Simulation summary

Pb3Zr2SnO9 (Cm) was studied in SCAN, where its calculated band gap Eg equals 3.36 eV.

Al3GaN4 (Pm-3m) (+2.25% biaxial strain in the (001) plane, other dimensions held) was studied in GW (G0W0@PBEsol), where its calculated band gap Eg equals 2.87 eV. When Al0.75Ga0.25N (alloy, wurtzite, P63mc) is measured, the band gap is 5.25 eV (film, 300 K, deep-UV photoluminescence).

Within GGA-PBEsol, TiTaWSi6 (P2) (+3% uniaxial strain parallel to [001]) is found to have a calculated band gap Eg of 0.00 eV.

Cs2PdI6 (I4/mmm) was studied in MS2, where its calculated band gap Eg equals 0.83 eV.

vacancy-ordered double perovskite K2TiCl6 (Fm-3m) was studied in HSE06 hybrid DFT, where its calculated band gap Eg equals 3.48 eV.

In2AlBN4 (Cm) was studied in HSE06@PBE, where its calculated band gap Eg equals 1.72 eV.

Within AM05, Ge3Si3N8 (P-6) ((0001) plane strained biaxially by -2.25%) is found to have a calculated band gap Eg of 3.35 eV.

Within GGA-PBE, cubic LuH2 (+1% equibiaxial strain in (111), other strain components zero) is found to have a calculated band gap Eg of 0.00 eV. In experiments on unstrained LuH2 (cubic fluorite, Fm-3m), the band gap is 0 eV (metallic, no gap).

Within RPBE, Pb2HfRuO6 (P4mm) is found to have a calculated band gap Eg of 0.00 eV.

An ultrathin sheet of SnPtS3Se was studied in DFT-LDA, where its calculated band gap Eg equals 1.13 eV.

Within DFT-LDA, AlBN2 (P-4m2) (-3.6% equibiaxial strain in (001), other strain components zero) is found to have a calculated band gap Eg of 3.04 eV.

Within GW (G0W0@PBEsol), MgCdZn2O4 (Pm) is found to have a calculated band gap Eg of 1.72 eV.